Computed values

CsMgSbBr6 in P312, No. 149, P = 6 GPa | r²SCAN | calculated smallest direct gap: 2.759 eV
Hf3PtS3Se5 in P3m1, No. 156, -2% (0001) biaxial strain | LDA (remark: doubtful: the gap is so narrow that the bands may be crossed or inverted) | calculated smallest direct gap: 1.047 eV
rhombohedral bismuth(III) telluride, +3% strain along the [11-20] axis, no transverse cell relaxation | RS-DDH | calculated smallest direct gap: 0.574 eV [experiment: unstrained Bi2Te3 (R-3m): smallest direct gap = 0.18 eV]
Ba5Se4Te in Immm, No. 71, fixed Pb5Se4Te cell | HSE06 | calculated smallest direct gap: 1.826 eV
CsZnI3 in Cmc21 | r2SCAN+D3(BJ)-ATM | calculated smallest direct gap: 3.674 eV
NaBHfO4 in I-4, on the lattice of NaBTiO4 | TPSS | calculated smallest direct gap: 5.061 eV
K3NaO2 in P-4m2, No. 115 | HSEsol | calculated smallest direct gap: 2.997 eV
CdIn4P4Se in R3m, No. 160, shear strain of +3.6% between the [1-100] and [11-20] directions | HSE06 | calculated smallest direct gap: 1.101 eV | strain-induced change in total energy: 3.718 meV per atom | stress in shear: 1.258 GPa
LiBiTi2O6 in P4mm, No. 99 | WC | calculated smallest direct gap: 2.552 eV
OBr2 in I41/amd, No. 141 | HISS | calculated smallest direct gap: 2.523 eV
CsRb2AsF6 in R3, on the lattice of CsRb2SbF6 | CAM-B3LYP | calculated smallest direct gap: 9.333 eV
anatase hafnia | HSE06 | calculated smallest direct gap: 6.345 eV [experiment: HfO2 (monoclinic, P21/c): smallest direct gap = 5.61 eV (powder, 300 K, diffuse reflectance)]